Calculated properties

Compound & Symmetry & System & Method & Remark & Result & experiment \\
\hline
(001) YSeO$_3$F surface & P2$_1$/c & 10.6-Å-thick slab & DFT (PBEsol) & - & ionisation energy 7.3 eV & - \\
In$_2$AgAu$_7$Sb$_2$ & C2/m & substitutional bismuth impurity at the antimony site, substituted fraction x = 1/4 & PET-OMat-S (machine-learned potential) & - & substitution energy E$_{sub}$ 0.1 eV & - \\
Ti3Se4 & C2/m & (010) surface, 8.7 Å film & optB88-vdW & - & E$_{vac}$ − E$_F$ 4.6 eV & - \\
AuCoSr$_2$N & P4/mmm & substitutional silver impurity at the gold site, substituted fraction x = 1/6 & DFT (PBEsol) & - & DOS within ~0.4 eV of E$_F$ 0.439 states/eV per atom & - \\
PbF$_3$ & Fm$\bar{3}$m & - & GLLB-SC & - & hole effective mass m$_h$* harmonically averaged over directions 1.070 m₀ & - \\
SbSeCl & P3m1 & sheet, 4 layers & DFT-LDA & doubtful & E$_{vac}$ − E$_F$ 4.7 eV & - \\
(100) Co$_3$Fe surface & I4/mmm & 5.2-Å-thick slab & DFT-LDA & - & net spin moment 2.0 Bohr magnetons per atom & - \\
TaMoS2Te2 & - & sheet & DFT (r2SCAN) & - & lattice parameter a 3.464 angstrom; b lattice parameter 6.004 angstrom; vertical distance between the top and bottom atoms 3.340 angstrom & - \\
TaIrO4 & C2/m & (001) surface, 12.7 Å film & HISS+SOC & - & calculated VBM–CBM gap 2.9 eV & - \\
SrB2C2 & P4/mbm & (100) surface, 10.8 Å film & HSEsol+SOC & doubtful: it includes the strain energy of another functional's geometry & surface energy 2.1 J/m² & - \\
Zr5CSb3 & P63/mcm & Ti substituting for Zr (17-fold site), 1 in 20 & WC & - & DOS within ~0.4 eV of E$_F$ 0.551 states/eV per atom & - \\
GaAu$_2$Mn & Fm$\bar{3}$m & substitutional germanium impurity at the gallium site, substituted fraction x = 1/8 & DFT (r2SCAN) & - & substitution energy E$_{sub}$ 0.7 eV & - \\
Cu$_3$Nb$_2$Si & P6$_3$/mmc & - & hybrid DFT (HSE06) & - & DOS within ~0.4 eV of E$_F$ 0.622 states/eV per atom & - \\
IrMnCrSi & - & (110)-oriented film, ≈8 Å thick, Cr → Nb substitution at the outermost Cr sites & SOGGA & doubtful & net spin moment 0.5 Bohr magnetons per atom & - \\
(100) NiPd$_6$Co$_2$ surface & Fmmm & 7.6-Å-thick slab & DFT (r2SCAN) & - & net spin moment 0.8 Bohr magnetons per atom & - \\
LaPd4P2 & P42/mnm & neutral Pd interstitial, 28-atom cell & optB88-vdW & - & DOS within ~0.4 eV of E$_F$ 0.508 states/eV per atom & - \\
(100) Pb$_2$BaF$_5$I surface & P4/nmm & 12.0-Å-thick slab & hybrid DFT (HSE06) & - & calculated VBM–CBM gap 3.9 eV & - \\
rhombohedral AlBiO$_3$ & - & substitutional gold impurity at the aluminum site, substituted fraction x = 1/8 & DFT (r2SCAN) & - & total magnetic moment per cell 2 μB; largest single-site spin moment (m$_{max}$) 0.920 μB & - \\
(010) BaI$_4$ surface & P$\bar{1}$ & 15.7-Å-thick slab & HLE17 & - & CBM depth below vacuum 5.5 eV & - \\
PbBiO2Cl & Cmcm & (110) surface, 20.4 Å film & DFT-LDA & - & calculated minimum direct band gap 1.951 eV & PbBiO2Cl (Cmcm): optical gap 2.45 eV (at an unstated temperature, by diffuse reflectance, on a powder) \\
(110) Cu$_3$Ag$_7$ surface & P4mm & 4.0-Å-thick slab & optPBE-vdW & - & DOS within ~0.2 eV of E$_F$ 0.327 states/eV per atom & - \\
GaZnMg$_6$ & Amm2 & substitutional indium impurity at the gallium site, substituted fraction x = 1/8 & BLYP & - & DOS within ~0.4 eV of E$_F$ 0.380 states/eV per atom & - \\
Pb$_4$Sr$_4$S$_4$Te$_3$Se & R3m & - & DFT (r2SCAN) & - & cell volume per atom 31 Å^3/atom & - \\
hexagonal GaYO$_3$ & P6$_3$cm & substitutional selenium impurity at the gallium site, substituted fraction x = 1/6 & HLE17 & doubtful: differences from other cells or methods may come from unequal k-meshes, smearings or other settings & largest single-site spin moment (m$_{max}$) 0.482 μB & - \\
Rh$_2$ScSi & I4/mmm & neutral scandium on the rhodium site, simulation box of 32 atoms & DFT (r2SCAN) & - & DOS within ~0.4 eV of E$_F$ 0.377 states/eV per atom & - \\
Sn$_3$AlZr$_5$ & P6$_3$/mcm & neutral tin vacancy defect, 36-atom supercell, elemental reference states & hybrid DFT (HSE06) & doubtful: it includes the strain energy of another functional's geometry & formation energy 4.3 eV & - \\
In$_2$RhS$_4$ & Imma & substitutional chlorine impurity at the sulfur site (next to 3 In and 1 Rh), substituted fraction x = 1/16 & DFT (r2SCAN) & - & substitution energy E$_{sub}$ -0.1 eV & - \\
Al$_2$InP$_3$ & R3 & substitutional lead impurity at the aluminum site (site 1 of 2), substituted fraction x = 1/16 & DFT-LDA & - & calculated widest DOS gap near the Fermi level E$_F$ 0.883 eV; calculated HOMO-LUMO gap 0.000 eV & - \\
BaGe$_7$As$_6$P$_6$ & P$\bar{1}$ & - & DFT (r2SCAN) & - & mean As–neighbor distance (3 nearest neighbors) 2.421 angstrom & - \\
TiIrCoAl & P4mm & - & HSE03 & - & calculated VBM–CBM gap 0.0 eV & - \\
AgAlO2 & P63/mmc & Sb substituting for Ag, 1 in 8 & r2SCAN+rVV10 & - & substitution energy E$_{sub}$ 0.0 eV & - \\
MgMnSi & P4/nmm & (100) surface, 3.8 Å film & DFT (PBEsol) & - & average nearest-neighbor distance 2.449 angstrom; distance between the top and bottom atomic planes of the slab 2.117 angstrom; smallest interatomic separation 2.329 angstrom & - \\